Simulation summary

Calculations on Ca2NiIrN2 (Pmmm) with r2SCAN yield a field gradient Vzz (Ca) of 2.31 ×10²¹ V/m², a field gradient's asymmetry (Ca) of 0.29, a quadrupole coupling size (Ca) of 2.28 MHz, a highest NQR line (Ca) of 0.484 MHz, a field gradient Vzz (Ni) of -1.22 ×10²¹ V/m² and a field gradient's asymmetry (Ni) of 0.48.

Calculations on rhombohedral Ba4 In2 Mg1 (R-3m) with r2SCAN (remark: metallic, and in good metals electrons carry most of the heat) yield a bulk over shear modulus of 1.79, a longitudinal sound speed of 2.67 km/s, a transverse sound speed of 1.51 km/s, a mean sound speed of 1.68 km/s, a Debye temperature of 141 K and a minimum lattice thermal conductivity of 0.25 W/(m K).

With r2SCAN, we obtain for monoclinic Hf2 N6 Sc3 Ta1 (C2/m) a daylight through a 10 nm film of 75 %, a width of hyperbolic range of 0.00 eV and a mean interband ε2 from 800 to 2500 nm of 28.

With r2SCAN, we obtain for tetragonal Co8 Zn1 (I4/mmm) a formation energy of 0.0 eV/atom.

Calculations on monoclinic Ca1 Cs2 Fe1 I6 (C2/m) with r2SCAN+U+rVV10 shifted to the HSE06 gap yield a refractive index at long wavelengths of 1.94, an electronic permittivity of 3.76, a refractive index at 589 nm of 2.00, a birefringence at long wavelengths of 0.015, a birefringence at 589 nm of 0.020 and a Abbe number of 20.

Calculations on tetragonal Be1 S2 Zn1 (P-4m2) with HSE06 yield a theoretical least direct gap of 4.19 eV and a theoretical band gap with spin-orbit coupling of 4.08 eV.

With r2SCAN, we obtain for orthorhombic Cs4P2Se6·4H2O (Pnnm) a nearest neighbours (H–O) of 0.97 Å, a nearest neighbours (P–Se) of 2.18 Å and a nearest neighbours (Cs–O) of 3.10 Å.

In experiments on In2S3 (beta, tetragonal, I41/amd), the band gap is 2.0 eV (single crystal, optical absorption). Calculations on In2S3 (I41md) with HSE06 yield a theoretical band gap of 2.9 eV.

Calculations on hexagonal Fe1 Mn3 N3 (P63/mmc) with r2SCAN yield a mean Bader charge (Mn) of 1.27 e, a mean Bader charge (Fe) of 0.85 e and a mean Bader charge (N) of -1.55 e.

With r2SCAN+rVV10 shifted to the HSE06 gap, we obtain for rhombohedral Cl1 Er1 O1 (R-3m) a refractive index at long wavelengths of 1.85, an electronic permittivity of 3.41, a refractive index at 589 nm of 1.87, a birefringence at long wavelengths of 0.022, a birefringence at 589 nm of 0.024 and a Abbe number of 51.

Calculations on tetragonal Cu4 Zn4 Zr1 (I4/mmm) with r2SCAN yield a states at the Fermi level of 0.37 per eV per atom.

Calculations on BaPd2SnBi (P21/m) with r2SCAN+rVV10 yield an absorption of a small sphere in water (400 to 700 nm) of 26 μm²/μm³ and an absorption of a small sphere in water (700 to 1350 nm) of 5.9 μm²/μm³.